Ba1 N2 Zr1 [P4/nmm], uniaxial strain ∥ [001]: +3% / HSE06 / lattice constant a: 4.118 angstrom / c: 8.656 angstrom / mass density: 5.805 g cm⁻³ / average nearest-neighbor distance: 2.265 angstrom / min. N–1NN distance: 2.001 angstrom / longest N–X distance (X = first-shell neighbor): 2.196 angstrom [observed: unstrained Ba1 N2 Zr1 (P4/nmm): a = 4.161, c = 8.392 Å (powder, diffraction)]
C4 Si1 Ta2 Ti1 [P3m1] / r²SCAN / lattice constant a: 3.324 angstrom / c: 10.77 angstrom / mass density: 7.831 g cm⁻³ / average nearest-neighbor distance: 1.997 angstrom
Ba1 Mo1 Se3 [P63/mmc] / r²SCAN / lattice constant a: 7.087 angstrom / c: 6.044 angstrom / mass density: 5.940 g cm⁻³ / average nearest-neighbor distance: 2.768 angstrom / min. Se–1NN distance: 2.574 angstrom / longest Se–X distance (X = first-shell neighbor): 2.574 angstrom
ordered Hf0.5Ti0.5TaSi4 [P2] / r²SCAN / lattice constant a: 4.855 angstrom / unit-cell parameter b: 8.403 angstrom / c: 4.955 angstrom / mass density: 7.652 g cm⁻³ / average nearest-neighbor distance: 2.555 angstrom / ∠(a, c) of the conventional cell: 119.2 deg
2H-NbSe2 [P63/mmc], +4.5% uniaxial strain along [1-100] / r2SCAN+D3(BJ) / lattice constant a: 3.566 angstrom / c: 12.79 angstrom / mass density: 6.089 g cm⁻³ / average nearest-neighbor distance: 2.601 angstrom / min. Se–1NN distance: 2.601 angstrom / longest Se–X distance (X = first-shell neighbor): 2.635 angstrom [observed: unstrained NbSe2 (2H, P63/mmc): density = 6.3 g/cm³; unstrained NbSe2 (2Ha-NbS2 type, P63/mmc): a = 3.444, c = 12.552 Å]
ordered PbZr0.5Ti0.5O3 [Pmm2] / PBEsol / lattice constant a: 4.012 angstrom / unit-cell parameter b: 7.941 angstrom / c: 4.264 angstrom / mass density: 7.940 g cm⁻³ / average nearest-neighbor distance: 2.036 angstrom / min. Zr–1NN distance: 1.969 angstrom
V2B [I4/mcm] / r²SCAN / lattice constant a: 5.333 angstrom / c: 4.401 angstrom / mass density: 5.980 g cm⁻³ / average nearest-neighbor distance: 2.251 angstrom
Sc4RhCo2Hg [R-3m], +1.2% biaxial strain in the (0001) plane / PBEsol / lattice constant a: 4.586 angstrom / c: 22.19 angstrom / mass density: 7.412 g cm⁻³ / average nearest-neighbor distance: 2.660 angstrom / min. Hg–1NN distance: 2.852 angstrom / longest Hg–X distance (X = first-shell neighbor): 3.252 angstrom